Computed values

When Sc3Y2N5 (space group Immm, #71) is calculated with PET-MAD-S 1.6 (machine-learned potential), the volume is 12.7 Å³ per atom.

Experiment gives SiC (R3m) a volume of 10.33 Å³/atom (diffraction). When silicon carbide (space group P6_3/mmc, #194) is calculated with r2SCAN+D3(BJ), the volume is 16.2 Å³ per atom.

Experimentally, LiCl (Fm-3m) has a volume of 17.00 Å³/atom (diffraction). When rock-salt LiCl (space group Fm-3m) is calculated with LDA, the volume is 15.3 Å³ per atom.

When Cr3KO8 (C2/m) is measured, the volume is 14.85 Å³/atom (diffraction). When Cr3KO8 (space group C2/m, #12) (antiferromagnetic order between adjacent (010) planes) is calculated with PBE, the volume is 15.8 Å³ per atom.

We ran r²SCAN on PtVHf2Si4 (space group Pm, #6) ([100] axis strained uniaxially by +1%) and found that its volume is 16.0 Å³ per atom.

In experiments on ZnNi (Pm-3m), the volume is 12.30 Å³/atom (diffraction). We ran optB86b-vdW on β-ZnNi (space group Pm-3m, #221) and found that its volume is 11.8 Å³ per atom.

We ran PBEsol on Al2AgCo (space group P4/mmm, #123) (antiferromagnetic order between adjacent (001) planes) and found that its volume is 13.7 Å³ per atom.

We ran PBEsol on MgZnSi2N4 (space group P21) (+1.6% uniaxial strain along [100]) and found that its volume is 10.5 Å³ per atom.

We ran MACE-MPA-0 (machine-learned potential) on HfZr (space group P-6m2) and found that its volume is 23.0 Å³ per atom.

We ran WC on HfRe2 (space group P63/mmc) (+1.5% biaxial strain in the (0001) plane) and found that its volume is 17.3 Å³ per atom.

As measured, SnAg2Li (Fm-3m) has a volume of 17.90 Å³/atom (293 K, diffraction). We ran PBEsol on SnAg2Li (space group P4_2/mmc, #131) and found that its volume is 17.8 Å³ per atom.

We ran GFN1-xTB (tight binding) on Ga2InAs3 (space group Imm2, #44) ([001] axis strained uniaxially by +1.5%) and found that its volume is 24.5 Å³ per atom.

We ran r²SCAN on Cu2In3 (space group C2/m) (at 5 GPa) and found that its volume is 18.2 Å³ per atom.

We ran MACE-MPA-0 (machine-learned potential) on ZrTi3O8 (space group Cmmm) and found that its volume is 11.3 Å³ per atom.

We ran r²SCAN on SnSiP2 (space group P3m1) and found that its volume is 26.8 Å³ per atom.

As measured, Cu (Fm-3m) has a volume of 11.81 Å³/atom (diffraction). When hcp Cu (space group P63/mmc) is calculated with RPBE, the volume is 12.5 Å³ per atom.

When CrReO6 (space group P4/mmm) (at 2.5 GPa) is calculated with PBE, the volume is 12.6 Å³ per atom.

We ran SevenNet-l3i5 (machine-learned potential) on Al5Cu2NiCo2 (space group P4mm, #99) ((001) in-plane biaxial strain of -0.75%) and found that its volume is 12.6 Å³ per atom.

We ran PBE on SnSi2 (space group Imm2) and found that its volume is 25.1 Å³ per atom.

When Sb2STe2 (space group R3m, #160) (at 6 gigapascals) is calculated with PET-OMat-S+D3(BJ) (machine-learned potential), the volume is 25.8 Å³ per atom.

We ran PET-OMat-S (machine-learned potential) on Sr2TiSnO6 (space group P4/m) (-0.75% biaxial strain in the (110) plane) and found that its volume is 12.9 Å³ per atom.

When ZnMg2O3 (space group Immm, #71) ((010) in-plane biaxial strain of +1%) is calculated with PET-MAD-S 1.6 (machine-learned potential), the volume is 9.5 Å³ per atom.

As measured, TiNi (P21/m) has a volume of 13.68 Å³/atom (diffraction). We ran PBEsol on B2 TiNi and found that its volume is 13.1 Å³ per atom.

We ran PET-OMat-S+D3(BJ) (machine-learned potential) on monoclinic InSe (space group C2/m) and found that its volume is 25.2 Å³ per atom.